DFT results

hybrid DFT (HSE06) gives H4NF (P63mc) (at 3 GPa) a cell parameter a of 4.310 Å, a unit cell dimension c of 6.955 Å, a density ρ of 1.099 g/cc, an average nearest-neighbour interatomic distance of 1.130 Å, a smallest first-neighbour distance of nitrogen of 1.038 Å and a longest N–X distance (X = first-shell neighbor) of 1.038 Å. Measurements on H4NF (solid, P63mc) at ambient pressure find a density of 1.009 g/cm³ (298 K, hexagonal). Measurements on H4NF (wurtzite, P63mc) at ambient pressure find a = 4.439, c = 7.163 Å (X-ray diffraction).
HISS predicts that Cd4 Hg1 Te5 (I$\bar{4}$m2) has a theoretical band-gap energy of 1.44 eV. When Cd4 Hg1 Te5 (alloy, F-43m) is measured, the band gap is 1.05 eV (300 K, optical transmission).